DFT results

tetragonal sodium aluminium hydride was studied in r2SCAN+D3(BJ)-ATM, where its volume equals 11.0 Å³/atom. When NaAlH4 (I41/a) is measured, the volume is 11.92 Å³/atom (diffraction).

Within DFT (r2SCAN), C4 Mo1 W3 (No. 187) is found to have a volume of 10.4 Å³/atom.

Within DFT (r2SCAN), Ca5 Mg4 Sr1 (No. 123) is found to have a volume of 35.0 Å³/atom.

Bi5SbTe2S7 (Cm) was studied in rev-vdW-DF2, where its volume equals 27.8 Å³/atom.

Within hybrid DFT (HSE06), Cd2 Mg1 S3 (No. 164) is found to have a volume of 19.4 Å³/atom.

Within MACE-MPA-0 (machine-learned potential), Ir1 Nb2 Pd1 Si2 (No. 26) is found to have a volume of 14.9 Å³/atom.

Within DFT (PBEsol), Ag3 Co4 Ir1 (No. 156) is found to have a volume of 13.3 Å³/atom.

Within DFT (r2SCAN), Ge2 Ni1 Pd1 Pt2 (No. 156) is found to have a volume of 15.1 Å³/atom.

potarite (PdHg) was studied in MACE-MPA-0 (machine-learned potential), where its volume equals 18.0 Å³/atom. In the lab, it shows a volume of 16.91 Å³/atom (diffraction).

Within PET-MAD-S 1.6 (machine-learned potential), Al1 Ca4 Ga2 (No. 166) is found to have a volume of 27.8 Å³/atom.

Within DFT (r2SCAN), Ge2 Mg2 Rh3 (No. 166) is found to have a volume of 15.7 Å³/atom.

Zn2AlNO2 (Cmc21) was studied in hybrid DFT (HSE06), where its volume equals 11.3 Å³/atom.